compound, space group, functional, remark, result, expt.
cubic Ti₇TaC₈, #225, PBEsol + SOC, -, phonon energy ħω below which 50% of the resistivity ρ(77 K) arises 20 meV, -
monoclinic ZrSe₂S, #11, r²SCAN+rVV10, -, V/N 22.8 Å³/atom, -
LiAlSi2O6, C2/c, r²SCAN, -, V/N 9.7 Å³/atom, "volume 9.73 Å³/atom (297 K, diffraction)"
rhombohedral SiBPN₄, #146, r²SCAN, signs depend on the cell's orientation, e11 component of the piezoelectric stress tensor -0.11 C m⁻²; e14 component of the piezoelectric stress tensor -0.09 C m⁻²; e15 component of the piezoelectric stress tensor 0.08 C m⁻²; e22 component of the piezoelectric stress tensor 0.05 C m⁻²; e31 component of the piezoelectric stress tensor 0.15 C m⁻²; e33 component of the piezoelectric stress tensor -0.05 C m⁻², -